AgH₄C₂N₃Se₂ in P2₁/c
functional: r2SCAN+D3(BJ)
bulk modulus: 18 GPa

NiMnSb₂O₈ in Cmmm
functional: PET-OMat-S (machine-learned potential)
bulk modulus: 173 GPa

Ca₂In in Cmcm
functional: PET-OMat-S (machine-learned potential)
remark: doubtful: the cell's symmetry or starting geometry may have kept it from a lower structure
volume: 33.4 Å³/atom
measured: Ca2In (Pnma): volume = 32.53 Å³/atom (diffraction)

rhombohedral double perovskite Ba₂BiTaO₆, at 2 GPa
functional: DFT-PBEsol
volume: 15.4 Å³/atom

TaMnAu6 in C2/m
functional: r2SCAN+rVV10
density of states within about 0.2 eV of the Fermi level: 0.397 states/eV per atom
spin polarisation near the Fermi level: -12.93 %
largest spin moment on one atom: 4.417 μB

SnBi₂ZrO₆ in R3, +4.5% shear strain between [0001] and [1-100]
functional: DFT-HSE06
calculated band gap: 2.60 eV

Mg4HgO5 in C2/m
functional: DFT-HSE06
calculated smallest direct gap: 3.492 eV

Ca₄Au₄AlCd in Pmmm
functional: AM05
remark: doubtful: it includes the strain energy of another functional's geometry
formation energy: -0.62 eV/atom

C₁₈H₁₄N₂O₂Te₂ in P2₁/c
functional: rVV10
shear modulus (Hill average): 5.55 GPa
Young's modulus (Hill average): 14.91 GPa
Poisson's ratio (Hill average): 0.344

SnPtO4 in I41md
functional: TM
formation energy: -1.19 eV/atom

Sc₂MnCuSi₄ in Amm2
functional: vdW-DF2
density of states within about 0.2 eV of the Fermi level: 0.504 states/eV per atom

Ag₇Ga in Fmmm
functional: DFT-HSE06
lowest optical phonon at the zone centre (negative if imaginary): 53.96 cm⁻¹

BiTaSe₄ in Pnna
functional: DFT-PBEsol
volume: 25.7 Å³/atom

BaCaSbBr in R3̄m
functional: SevenNet-0 (machine-learned potential)
elastic constant C44: 15.32 GPa
Poisson's ratio (Hill average): 0.363
longitudinal speed of sound in a polycrystal: 3.216 km/s
transverse speed of sound in a polycrystal: 1.492 km/s
elastic Debye temperature: 147.2 K

Pd5CuCd4 in P4/mmm, +4.5% uniaxial strain along [110]
functional: DFT-r2SCAN
volume: 16.5 Å³/atom

Fe₉CoPt₂ in C2/m, +4.5% biaxial strain in the (001) plane
functional: DFT-PBEsol
density of states within about 0.4 eV of the Fermi level: 0.835 states/eV per atom
spin polarisation near the Fermi level: -54.68 %
largest spin moment on one atom: 2.797 μB
energy relative to the unstrained cell: 47.15 meV/atom
mean in-plane stress, positive in tension: 12.64 GPa

SiGe in I-4m2
functional: DFT-PBEsol
formation energy: 0.22 eV/atom

Ir₄B in R3̄m
functional: PET-OMAD-S (machine-learned potential)
remark: without LO-TO splitting
highest zone-center phonon: 716 cm-1

C₂H₄N₂Se₂ in P2₁/c, at 2 GPa
functional: HSE06+D3
volume: 12.1 Å³/atom

NbMo₂Ge₂Si₄ in Fmm2
functional: DFT-r2SCAN
elastic Debye temperature: 633.0 K

ZrPt₂Se₆ in C2/m
functional: rev-vdW-DF2
volume: 22.5 Å³/atom

Al₂SnO₅ in Pnnm
functional: SCAN
remark: doubtful: it includes the strain energy of another functional's geometry
formation energy: -2.63 eV/atom

Sn₂HgSeTe₂ in Imm2
functional: DFT-PBEsol
volume: 28.0 Å³/atom

SrCaSnPbTe₄ in P2/m, +3% uniaxial strain along [010], other dimensions held
functional: DFT-HSE06
electron effective mass: 0.21 m_e